{"compound": "monoclinic BiSb3S2Te4 (010) surface", "space_group": "Cm", "system": "8.3 Å thin film", "method": "HSE03", "ionization energy [eV]": 5.23}
{"compound": "hexagonal gallium(II) sulfide", "space_group": "P-6m2", "system": "freestanding sheet, 3L", "experiment": "GaS (P63/mmc): ionisation energy 6.5 eV (ultraviolet photoemission in ultrahigh vacuum)", "method": "r2SCAN+D3(BJ)", "ionization energy [eV]": 6.07}
{"compound": "monoclinic HfSn2SSe5", "space_group": "Cm", "system": "freestanding sheet, 2L", "method": "rev-vdW-DF2", "ionization energy [eV]": 6.06}
{"compound": "tetragonal In3P2Sb (100) surface", "space_group": "I-4m2", "system": "6.5 Å thin film", "method": "HSE06", "ionization energy [eV]": 5.04}
{"compound": "tetragonal potassium bismuth sulfide (110) surface", "space_group": "P4/mmm", "system": "11.8 Å thin film", "method": "PBEsol", "ionization energy [eV]": 4.39}
{"compound": "monoclinic Ti2SiTe6 (010) surface", "space_group": "C2/m", "system": "3.6 Å thin film", "method": "PBE", "ionization energy [eV]": 5.21}
{"compound": "rhombohedral cesium hexafluoroniobate (11-20) surface", "space_group": "R-3", "system": "12.0 Å thin film", "method": "rSCAN", "ionization energy [eV]": 10.01}
{"compound": "trigonal ordered Mg0.5Zn0.5Se (11-20) surface", "space_group": "P3m1", "system": "6.1 Å thin film", "method": "PBEsol", "ionization energy [eV]": 5.97}